Computed values

Compound  Space group  Case  Theory  Result  experimental value
GdAgOS  P4/nmm  -  MACE-MPA-0 (machine-learned potential)  volume 17.6 Å³/atom  -
SrTaH7  P21/m  -  PBEsol  volume 9.5 Å³/atom  -
LaPd3B  Pm-3m  -  HSE06  volume 16.9 Å³/atom  volume = 15.13 Å³/atom (diffraction)
antifluorite Mg2C  -  -2.25% biaxial strain parallel to (001), zero out-of-plane strain  PET-MAD-S 1.6 (machine-learned potential)  ΔE vs. the undeformed cell 12.15 meV atom⁻¹; mean biaxial stress (tension positive) -6.749 GPa  -
ZrVS3Se  Pm  uniaxial strain ∥ [010]: +1.5%  MS-B86bl  calculated electronic band gap 0.00 eV  -
Cd4SSeTe2  Fmm2  -  PBEsol  volume 30.2 Å³/atom  -
MgCd3Nb4Bi4  Amm2  on the lattice of MgCd3Hf4Bi4  r²SCAN  ⟨d_NN⟩ 2.974 Å; mean Nb-site bond distance (CN = 12) 3.104 Å  -
Zn2SiO4-II  -  under 2.5 GPa pressure  HSE06  a-axis length 7.009 Å; unit-cell edge length c 6.447 Å; mass density 4.674 g/cm3; ⟨d_NN⟩ 1.727 Å; minimum distance from Zn to its nearest neighbors 1.963 Å; longest Zn bond length in the first coordination shell 1.966 Å  Zn2SiO4 (I-42d) at ambient pressure: a = 7.007, c = 6.464 Å (diffraction structure refinement); Zn2SiO4 (rhombohedral, R-3) at ambient pressure: density = 4.2 g/cm³
PICl6  P-421m  under 4 GPa pressure  rev-vdW-DF2  optical absorption threshold at 10 per micron 2.809 eV; power reflection coefficient at 589 nm 18.86 %; refractive index at 589 nm 2.535; imaginary refractive index (589 nm) 0.001; refractive index at 193 nm 2.096; imaginary refractive index (193 nm) 0.823  -
Sn2NbS6  -  two-dimensional structure  r²SCAN  lowest optical-branch frequency at the BZ center (negative for an imaginary mode) -29.56 cm⁻¹  -
AlN  Fmm2  -  rVV10  mass density 2.673 g/cm3; ⟨d_NN⟩ 1.816 Å; a-axis length 3.234 Å; b-axis length 5.938 Å; unit-cell edge length c 5.304 Å; mean Al-site bond distance (CN = 3) 1.819 Å  AlN (wurtzite, P63mc): density = 3.26 g/cm³ (300 K)
Sc5In2N7  C2/m  C2/m atomic arrangement with 38% mixed pairs  r²SCAN  calculated direct gap E_g,dir 1.568 eV  -